Task: estimate the HSE06 result for rhombohedral Zn2CdBe2S5 (space group R3m, No. 160) ((11-20) biaxial strain, ε = +2%).
Answer: volume 19.1 Å³ per atom

Q: What does SOGGA11 give for tetragonal Al3NiCoRu (space group P4mm, No. 99)?
A: The volume is 12.8 Å³ per atom.

Q: What does r²SCAN give for tetragonal lanthanum vanadate (space group I4_1/amd, No. 141)?
A: The volume is 15.2 Å³ per atom.
Experimentally, LaVO4 (P21/c) has a volume of 13.90 Å³/atom (293 K, diffraction).

Task: estimate the PET-OMAD-S (machine-learned potential) result for monoclinic AuKCsP (space group P2_1/m, No. 11).
Answer: volume 30.3 Å³ per atom

Task: estimate the HSE06 result for tetragonal LiClF (space group I4/mmm, No. 139).
Answer: volume 15.4 Å³ per atom

Q: What does r²SCAN give for WCrO4 (space group Immm)?
A: The volume is 10.5 Å³ per atom.

Task: estimate the PET-OMAD-S (machine-learned potential) result for trigonal MoVZr (space group P3m1, No. 156).
Answer: volume 16.3 Å³ per atom

Task: estimate the PBEsol result for Hf3SeS2 (space group Cmcm).
Answer: volume 17.2 Å³ per atom